First-principles data

* Sc2S3 (C2/c): evGW0@r2SCAN calculated E_g^dir 2.803 eV; vs experimental value: Sc2S3 (Fddd): band gap 2.8 eV
* Al4SiC4 (P63mc), +0.75% uniaxial strain along [11-20]: r2SCAN ε(0) 14.6
* Y2ZnGe3 (P-6m2): PBEsol D(E) averaged from about 0.2 eV below to about 0.2 eV above E_F 0.264 states/eV per atom, Hill-averaged shear modulus G_H 48.39 GPa, VRH Young's modulus 121.2 GPa, ħω_p (directional average) 3.746 eV, Drude plasma frequency for light polarized in the basal plane 4.150 eV, Drude plasma energy ħω_p along the c axis 2.765 eV
* c-boron phosphide: HSE06 mean atomic volume 11.6 Å³ per atom; vs experimental value: volume 11.68 Å³/atom (diffraction)
* ordered Cd0.5Mg0.5Se (P4/mmm): LDA (remark: without LO-TO splitting) highest optical phonon frequency at Γ 189 cm⁻¹
* Rb2PdAs2 (Cmcm): PBEsol (remark: doubtful) ε(0) 12.6
* ScRuCoIn (F-43m): GAM (remark: without LO-TO splitting) highest optical phonon frequency at Γ 239 cm⁻¹
* YSH (P-6m2), biaxial ε_∥ = +1.6%, (11-20) plane: DD-r2SCANH calculated E_g^dir 3.271 eV
* GaAl2PAs2 (I-4m2): r2SCAN electron effective mass m* 0.34 m₀
* Cu3AsS4 (P-43m), uniaxial [110] strain of -2%: HISS (remark: doubtful) calculated band gap E_g 0.93 eV; vs experimental value: unstrained Cu3AsS4 (Pmn21): band gap 1.24 eV
* CeSnO4 (P4/mmm), biaxial ε_∥ = -4.5%, (001) plane: HSE06 calculated band gap E_g 2.34 eV
* tungsten mononitride (P63mc): HISS calculated band gap E_g 0.00 eV
* Zr3TaNi2 (Fmm2): HSEsol calculated band gap E_g 0.00 eV
* PbSiO4 (I-4): TASK calculated E_g^dir 3.564 eV
* LiSr2AsO (P4/mmm): HSE06 mean atomic volume 21.1 Å³ per atom
* NaAgLiSb (P63mc), biaxial ε_∥ = +0.5%, (0001) plane: r2SCAN (remark: doubtful: the gap is so narrow that the bands may be crossed or inverted) calculated band gap E_g 0.11 eV